First-principles data

trigonal Ti₃Nb₃Al₂C₄ (P3̄m1) | SevenNet-l3i5 (machine-learned potential) (remark: without LO-TO splitting) | highest Γ-point phonon frequency: 662 cm^-1
cubic PbLi₂Sn (Fm3̄m), +4.5% shear strain between [110] and [001] | MACE-MPA-0 (machine-learned potential) (remark: without LO-TO splitting) | highest Γ-point phonon frequency: 272 cm^-1
orthorhombic WMoO₆ (Amm2), +2% biaxial strain in the (001) plane, other dimensions held | r2SCAN meta-GGA (remark: without LO-TO splitting) | highest Γ-point phonon frequency: 921 cm^-1
monoclinic TiPdNi₂Ge₄ (Pm) | MACE-MPA-0 (machine-learned potential) (remark: without LO-TO splitting) | highest Γ-point phonon frequency: 259 cm^-1
zinc-blende GaAs | SevenNet-0 (machine-learned potential) (remark: without LO-TO splitting) | highest Γ-point phonon frequency: 217 cm^-1; vs experiment: highest zone-centre phonon = 267.5 cm⁻¹ (zone-centre TO phonon)
GaLuO3 (R32) | DFT (PBE) (remark: without LO-TO splitting) | highest Γ-point phonon frequency: 603 cm^-1
TaPBr, 2D sheet | MACE-MPA-0 (machine-learned potential) (remark: without LO-TO splitting) | highest Γ-point phonon frequency: 317 cm^-1
trigonal In₃GaTeSe₃ (P3m1) | PBE+D3(BJ) (remark: without LO-TO splitting) | highest Γ-point phonon frequency: 247 cm^-1